1. TaSiC<sub>2</sub> in P3m1, -0.8% biaxial strain parallel to (0001): r2SCAN meta-GGA computed band gap 0.0 eV
2. Fe<sub>5</sub>CoRh<sub>2</sub> in I4/mmm, -0.75% biaxial strain parallel to (001): DFT (PBEsol) magnetic moment 2.2 μB/atom
3. B1 potassium bromide: evGW0@r2SCAN computed smallest direct gap 7.743 eV [measured: band gap = 7.4 eV (rock salt, mostly low-temperature values)]
4. ZrTa<sub>2</sub>W<sub>8</sub> in C2/m: PET-MAD-S 1.6 (machine-learned potential) volume 17 Å³/atom
5. C<sub>5</sub>H<sub>5</sub>Br<sub>2</sub>N in Pca2<sub>1</sub>, at a pressure of 1.5 GPa: DD-RSH-CAM computed smallest direct gap 4.960 eV
6. Nb<sub>6</sub>MoRu in Fmmm: vdW-DF-cx density of states within about 0.4 eV of the Fermi level 0.736 states/eV per atom
7. Fe<sub>2</sub>Ni<sub>9</sub>Si in P4/mmm: r2SCAN meta-GGA magnetic moment 0.9 μB/atom
8. C<sub>4</sub>Cl<sub>3</sub>CoO<sub>4</sub>Pb in R3: HSE06+D3 density 2.891 g/cm³, mean distance to the nearest neighbour 1.585 Å, lattice constant a 10.12 Å, lattice constant c 9.414 Å, mean distance from the Pb site to its 4 nearest neighbours 2.471 Å
9. Nb<sub>3</sub>Mn<sub>5</sub>Co<sub>3</sub>Ga in P3m1: OFR2 (remark: doubtful: it includes the strain energy of another functional's geometry) formation energy -0.2 eV/atom
10. ZrAu<sub>5</sub>Ag<sub>2</sub> in I4/mmm: r2SCAN meta-GGA density of states within about 0.2 eV of the Fermi level 0.321 states/eV per atom
11. HfTi<sub>3</sub>CrC<sub>5</sub> in R3m, -0.75% biaxial strain parallel to (0001): r2SCAN meta-GGA lattice constant a 3.056 Å, lattice constant c 37.56 Å, density 7.121 g/cm³, mean distance to the nearest neighbour 2.148 Å, shortest distance from Ti to its first shell of neighbours 2.161 Å, longest distance from Ti to its first shell of neighbours 2.167 Å
12. antifluorite Mg2Ge in Fm-3m: DFT-LDA (remark: doubtful: the gap is so narrow that the bands may be crossed or inverted) computed band gap 0.1 eV [measured: band gap = 0.57 eV (optical indirect gap)]
13. LuAgO<sub>2</sub> in P6<sub>3</sub>/mmc: HSE06 hybrid DFT volume 16 Å³/atom
14. CaMn2C2 in Fddd, spins alternating (010) planes: DFT (PBEsol) magnetic moment 0.0 μB/atom
15. Co<sub>3</sub>Ga in Pm-3m, +2% (001) biaxial strain, out-of-plane dimension fixed: WC density of states within about 0.2 eV of the Fermi level 1.652 states/eV per atom, mean Fermi velocity 1.422 10⁵ m/s, spin polarisation near the Fermi level -86.70 %, largest spin moment on one atom 1.407 μB, magnetocrystalline anisotropy (positive for an easy axis) 0.000 meV/atom, magnetocrystalline anisotropy per volume (positive for an easy axis) -0.006 MJ/m³
16. MoAg in Pmma: TPSS density of states within about 0.2 eV of the Fermi level 0.842 states/eV per atom, mean Fermi velocity 3.776 10⁵ m/s
17. Ni<sub>5</sub>Pd in P4/mmm: PET-OMat-S (machine-learned potential) formation energy 0.0 eV/atom
18. BaSr<sub>2</sub>GaO<sub>4</sub>F in I4/mcm: HSE06+BSE binding energy of the lowest direct exciton 0.710 eV, energy of the lowest bright exciton 5.139 eV, refractive index at 589 nm with excitons 1.905
19. Pd<sub>3</sub>CoPtNi<sub>5</sub> in Pm, +3% biaxial strain parallel to (001): EAM (force field) energy relative to the unstrained cell 13.59 meV/atom, mean in-plane stress, positive in tension 5.295 GPa
20. ordered Sn<sub>0.5</sub>Ge<sub>0.5</sub>Sc<sub>2</sub>Se<sub>4</sub> in R3m: HSE06 hybrid DFT computed band gap 1.3 eV
21. La<sub>2</sub>Pt<sub>8</sub>P in Amm2, under uniaxial strain of +0.8% in the [100] direction: DFT (PBEsol) volume 18 Å³/atom
22. PbZn7S7Se in P3m1: r2SCAN meta-GGA computed smallest direct gap 1.277 eV
23. Pu<sub>2</sub>Pt<sub>2</sub>Pb in P4/mbm: HISS computed band gap 0.0 eV
24. wurtzite zinc telluride, +1.5% biaxial strain parallel to (11-20): PBEsol+D3 electron effective mass 0.09 m_e [measured: unstrained ZnTe (cubic, F-43m): electron mass = 0.122 m_e]
25. CuAu<sub>3</sub>Ag<sub>2</sub>In<sub>4</sub>Sn<sub>2</sub> in Amm2: DFT (PBEsol) formation energy -0.1 eV/atom
26. hexagonal Al<sub>4</sub>SiC<sub>4</sub>, -2% biaxial strain parallel to (0001): DFT (PBEsol) volume 11 Å³/atom [measured: unstrained Al4SiC4 (P63mc): volume = 11.20 Å³/atom (298 K, diffraction)]
27. SnTiS<sub>2</sub>Se<sub>2</sub> in P-1, constrained to the SnSiS<sub>2</sub>Se<sub>2</sub> lattice: MS-PBEl density of states within about 0.2 eV of the Fermi level 0.195 states/eV per atom
28. CoNi4Au3 in Cmmm: PET-OMat-S (machine-learned potential) bulk modulus 170 GPa
29. Pb<sub>3</sub>Se<sub>4</sub> in Pbam: TPSS (remark: doubtful: it includes the strain energy of another functional's geometry) formation energy -0.4 eV/atom
30. gamma-caesium lead iodide in Pnma, +1.5% (001) biaxial strain, out-of-plane dimension fixed: HSE06 hybrid DFT computed band gap 3.2 eV
31. AgNiF<sub>4</sub> in P2<sub>1</sub>/c, ↑↓↑↓ spin order: HSE06 hybrid DFT magnetic moment 0.0 μB/atom
32. LaYNi<sub>4</sub>Ga<sub>2</sub> in P-6m2: DFT (PBEsol) formation energy -0.5 eV/atom